## CsIn$_2$PuCl$_6$ (cesium indium plutonium chloride) (C2)
r2SCAN+U results
calculated band gap: 2.04 eV

## Sr$_3$In$_3$Ga$_8$ intermetallic (Immm)
DFT-r2SCAN results
calculated band gap: 0.00 eV

## zirconium triiodide (ZrI$_3$) (P6$_3$/mcm)
DFT-HSE06 results
calculated band gap: 0.00 eV

## CsLiUS$_3$ (cesium lithium uranium sulfide) (Cmcm)
DFT-HSE06 results
calculated band gap: 2.71 eV

## CuNbO$_3$Cl (P$\bar{1}$)
DFT-HSE06 results
calculated band gap: 3.15 eV

## Sr2PdAl3 (R-3m)
DFT-r2SCAN results
calculated band gap: 0.00 eV

## Rh$_2$PtZn intermetallic (I$\bar{4}$m2)
DFT-r2SCAN results
calculated band gap: 0.00 eV

## TiCr$_2$Co$_9$ intermetallic (R3m)
DFT-r2SCAN results
calculated band gap: 0.00 eV

## briartite (Cu$_2$FeGeS$_4$)
DFT-HSE06 results
calculated band gap: 1.94 eV

## Cu$_3$SnO$_4$ (copper tin oxide) (Cm)
DFT-HSE06 results
calculated band gap: 0.00 eV

## Tl$_8$Br$_4$Cl$_3$F (C2/m)
r2SCAN+rVV10 results
calculated band gap: 1.97 eV

## Sn$_4$Te$_2$SeS (P2/m)
DFT-HSE06 results
calculated band gap: 0.00 eV

## TlSrMn2Br8 (P-3)
r2SCAN+U+rVV10 results
calculated band gap: 0.00 eV

## Na$_6$MoAs$_4$ (sodium molybdenum arsenide) (P6$_3$mc)
DFT-HSE06 results
calculated band gap: 1.33 eV

## Sr$_2$ScOsO$_6$ double perovskite
DFT-HSE06 results
calculated band gap: 1.80 eV

## CuMnVO4 (Cmcm)
DFT-HSE06 results
calculated band gap: 2.42 eV

## RbPbNpCl$_6$ (rubidium lead neptunium chloride) (P$\bar{3}$1c)
DFT-HSE06 results
calculated band gap: 3.79 eV

## Cs$_6$SCl$_2$ (Pnnm)
DFT-HSE06 results
calculated band gap: 0.00 eV

## β-chromium(III) phosphate (Cmcm)
GW (G₀W₀@r2SCAN) results
calculated band gap: 4.19 eV

## Rb5AgPoO2 (P4/mmm)
DFT-HSE06 results
calculated band gap: 2.25 eV

## Co$_2$TaGa intermetallic (P6$_3$/mmc)
DFT-r2SCAN results
calculated band gap: 0.00 eV

## Ti3O5 (P2/c)
DFT-HSE06 results
calculated band gap: 1.64 eV
experiment: Ti3O5 (C2/m): band gap 0.3 eV (single crystal, 295 K, onset of optical conductivity from polarized reflectivity)

## Na6CdF8 (Fm-3m)
DFT-r2SCAN results
calculated band gap: 5.49 eV

## ZnInAsTe (R3m)
GW (G₀W₀@r2SCAN) results
calculated band gap: 1.12 eV